Simulation summary

Experiment gives ZrPtGe (Pnma) a volume of 16.91 Å³/atom (295 K, diffraction). Within DFT-PBEsol, cubic ZrPtGe in F4̄3m, cubic is found to have a mean atomic volume of 19 A^3/atom.

trigonal Nb₂SnSSe₅ in P3m1, trigonal was studied in rVV10 (remark: without LO-TO splitting), where its highest phonon wavenumber at q = 0 (without LO–TO splitting) equals 320 1/cm.

orthorhombic AuC₂N₃ in Cmcm, orthorhombic was studied in HSE06+D3, where its calculated density equals 4.787 g/cm³, its average distance from each atom to its closest neighbor equals 1.312 Å, its lattice parameter along the a axis equals 3.552 Å, its b-axis length equals 6.179 Å, its lattice parameter c equals 16.63 Å and its average nearest-neighbor distance at the 2-coordinate Au site equals 1.954 Å.

Within PET-MAD-S 1.6 (machine-learned potential), stannite-type Cu₂CdSiTe₄ is found to have a mean atomic volume of 28 A^3/atom.

Within DFT-r2SCAN, monoclinic Sr₂ZnPbTe₄ in P2/m, monoclinic is found to have a calculated density of 5.902 g/cm³, an average distance from each atom to its closest neighbor of 3.141 Å, a lattice parameter along the a axis of 7.952 Å, a b-axis length of 4.519 Å, a lattice parameter c of 7.964 Å and an interaxial angle β in the conventional cell of 109.6 degrees.

orthorhombic KLi₂As in Pmmn, orthorhombic was studied in DFT-PBEsol, where its mean atomic volume equals 23 A^3/atom.

Within DFT-PBEsol, rhombohedral BaCrF₆ in R3̄m, rhombohedral (+1% biaxial strain in the (0001) plane) is found to have a magnetic moment per atom of 0.2 μ_B/atom.

orthorhombic Hf₂ZrTi₃Nb₃Pd₃ in Cmm2, orthorhombic was studied in DFT-PBEsol, where its longitudinal acoustic velocity (polycrystalline average) equals 4.854 km s⁻¹, its S-wave velocity of the polycrystalline material equals 2.383 km s⁻¹ and its θD from the mean sound velocity equals 308.5 K.

rhombohedral Nb₂GaC (niobium gallium carbide) in R3m, rhombohedral was studied in DFT-PBEsol, where its resistivity–mean free path product in the basal plane equals 9.867 10⁻¹⁶ Ω m² and its ρ0λ along c equals 39.20 10⁻¹⁶ Ω m².

Within DFT (LDA), CsCl-type RhIn (-3% biaxial strain in the (001) plane) is found to have a lowest optical-branch frequency at the BZ center (negative for an imaginary mode) of 174.3 1/cm.

Within DFT-PBEsol, cubic sodium antimonide (-1% uniaxial strain along [001]) (remark: without LO-TO splitting) is found to have a highest phonon wavenumber at q = 0 (without LO–TO splitting) of 171 1/cm.

Within DFT-HSE06, tetragonal MoNb₂CN₂ in I4/mmm, tetragonal is found to have a calculated E_gap of 0.0 eV.

Na2CuAg3Cl6 in C2 (-3.6% biaxial strain in the (100) plane) was studied in DFT-PBEsol, where its total energy per atom referenced to zero strain equals 4.630 meV/atom and its average in-plane normal stress (+ tensile, − compressive) equals -0.688 GPa.

orthorhombic W₅Pt in Cmmm, orthorhombic was studied in WC, where its formation enthalpy equals 0.1 eV atom⁻¹.

Within DFT-HSE06, tetragonal DyRuAsO in P4/nmm, tetragonal is found to have a calculated E_gap of 0.0 eV.

Within MS-B86bl, Ba2Sc2AsP in Imma is found to have a calculated E_gap of 0.0 eV.